First-principles data

## Sc2NaRbS4 (P-6m2, no. 187)
PET-MAD-S 1.6+D3(BJ) (machine-learned potential) results
elastic tensor component C44: 26.25 GPa
Poisson's ratio from the Hill-averaged bulk and shear moduli: 0.246
vL (polycrystal): 5.657 km s⁻¹
transverse sound velocity vt of the polycrystalline aggregate: 3.285 km s⁻¹
Debye temperature from elastic constants: 388.1 K

## Cu4AgAl5 (P4/mmm)
PET-OMat-S (machine-learned potential) results
elastic tensor component C44: 19.42 GPa
Poisson's ratio from the Hill-averaged bulk and shear moduli: 0.393
vL (polycrystal): 4.855 km s⁻¹
transverse sound velocity vt of the polycrystalline aggregate: 2.042 km s⁻¹
Debye temperature from elastic constants: 285.1 K

## PdHf (P4/nmm, no. 129)
PET-MAD-S 1.6 (machine-learned potential) results
elastic tensor component C44: 57.60 GPa
Poisson's ratio from the Hill-averaged bulk and shear moduli: 0.338
vL (polycrystal): 3.651 km s⁻¹
transverse sound velocity vt of the polycrystalline aggregate: 1.808 km s⁻¹
Debye temperature from elastic constants: 229.3 K

## Au4LuYO8 (I-4, no. 82)
SevenNet-l3i5 (machine-learned potential) results
elastic tensor component C44: 40.34 GPa
Poisson's ratio from the Hill-averaged bulk and shear moduli: 0.358
vL (polycrystal): 4.437 km s⁻¹
transverse sound velocity vt of the polycrystalline aggregate: 2.085 km s⁻¹
Debye temperature from elastic constants: 297.4 K

## Co2CdAsP (I4mm, no. 107)
MACE-MPA-0 (machine-learned potential) results
elastic tensor component C44: 15.51 GPa
Poisson's ratio from the Hill-averaged bulk and shear moduli: 0.403
vL (polycrystal): 4.442 km s⁻¹
transverse sound velocity vt of the polycrystalline aggregate: 1.788 km s⁻¹
Debye temperature from elastic constants: 245.6 K

## CoZrLiSi (F-43m, no. 216)
HSE06 results
elastic tensor component C44: 105.2 GPa
Poisson's ratio from the Hill-averaged bulk and shear moduli: 0.242
vL (polycrystal): 6.956 km s⁻¹
transverse sound velocity vt of the polycrystalline aggregate: 4.060 km s⁻¹
Debye temperature from elastic constants: 571.7 K

## Mg3La4Ge (P4/mmm)
PET-OMAD-S (machine-learned potential) results
elastic tensor component C44: 26.99 GPa
Poisson's ratio from the Hill-averaged bulk and shear moduli: 0.343

## Sn4Ir5Hf (P4/mmm, no. 123)
PET-OMat-S (machine-learned potential) results
elastic tensor component C44: 11.17 GPa
Poisson's ratio from the Hill-averaged bulk and shear moduli: 0.432
vL (polycrystal): 3.615 km s⁻¹
transverse sound velocity vt of the polycrystalline aggregate: 1.247 km s⁻¹
Debye temperature from elastic constants: 162.1 K

## RuCuCe2Si2 (P-4m2, no. 115)
MACE-MPA-0 (machine-learned potential) results
elastic tensor component C44: 9.82 GPa
Poisson's ratio from the Hill-averaged bulk and shear moduli: 0.349
vL (polycrystal): 3.662 km s⁻¹
transverse sound velocity vt of the polycrystalline aggregate: 1.761 km s⁻¹
Debye temperature from elastic constants: 219.4 K

## InPtNiMg (P4/mmm, no. 123)
SevenNet-0 (machine-learned potential) results
elastic tensor component C44: 45.26 GPa
Poisson's ratio from the Hill-averaged bulk and shear moduli: 0.392
vL (polycrystal): 4.005 km s⁻¹
transverse sound velocity vt of the polycrystalline aggregate: 1.686 km s⁻¹
Debye temperature from elastic constants: 226.4 K

## Sn5Fe (I4/mcm, no. 140)
PET-OMat-S (machine-learned potential) results
elastic tensor component C44: 9.84 GPa
Poisson's ratio from the Hill-averaged bulk and shear moduli: 0.363
vL (polycrystal): 3.137 km s⁻¹
transverse sound velocity vt of the polycrystalline aggregate: 1.454 km s⁻¹
Debye temperature from elastic constants: 167.8 K

## Rh (rhodium)
PBEsol results
elastic tensor component C44: 211.6 GPa
Poisson's ratio from the Hill-averaged bulk and shear moduli: 0.254
vL (polycrystal): 6.462 km s⁻¹
transverse sound velocity vt of the polycrystalline aggregate: 3.709 km s⁻¹
Debye temperature from elastic constants: 515.1 K
measured: C44 184 GPa (fcc, 300 K), Poisson's ratio 0.26 (polycrystal, 295 K), longitudinal speed of sound 6.194 km/s (298 K), transverse speed of sound 3.64 km/s (polycrystal), Debye temperature 480 K (0 K)